{"formula": "B2PSb", "sg": "R3m", "case": "+4.5% biaxial strain in the (11-20) plane", "xc": "r2SCAN", "a [Å]": 3.578, "c lattice constant [Å]": 17.85, "ρ_calc [g cm⁻³]": 4.517, "average nearest-neighbor distance [Å]": 2.076, "d_min(P–first shell) [Å]": 1.991, "longest P–neighbour distance in the first coordination sphere [Å]": 2.209}
{"formula": "copper cadmium aluminum sulfide (CuCdAlS3)", "sg": "Cm", "xc": "r2SCAN0", "theoretical VBM–CBM gap [eV]": 2.88}
{"formula": "TeO3", "sg": "Pnna", "experimental value": "TeO3 (R-3c): optical gap 3.1 eV (at an unstated temperature, by diffuse reflectance)", "xc": "PBEsol", "theoretical VBM–CBM gap [eV]": 1.48}
{"formula": "CuAu-ordered GaAlN2", "sg": "P-4m2", "case": "at 12 GPa", "xc": "r2SCAN", "electron effective mass [m₀]": 0.31}
{"formula": "Ag2H6N2IBr", "sg": "Pm", "xc": "r2SCAN+D4", "enthalpy of formation [eV atom⁻¹]": -0.44}
{"formula": "wurtzite CdS", "sg": "P63mc", "case": "-1% uniaxial strain along [0001]", "experimental value": "unstrained CdS (P63mc): static permittivity 8.9 (300 K)", "xc": "r2SCAN+D3(BJ)-ATM", "ε(0)": 8.7}
{"formula": "LaNiZnSi", "sg": "R3m", "xc": "HSE12+SOC", "DOS within ~0.2 eV of E_F [states/eV per atom]": 0.414, "Fermi velocity averaged over the Fermi surface [10⁵ m/s]": 5.536}
{"formula": "TiRuCu2 intermetallic", "sg": "P4/mmm", "xc": "LAK", "DOS within ~0.2 eV of E_F [states/eV per atom]": 0.240, "Fermi velocity averaged over the Fermi surface [10⁵ m/s]": 3.322}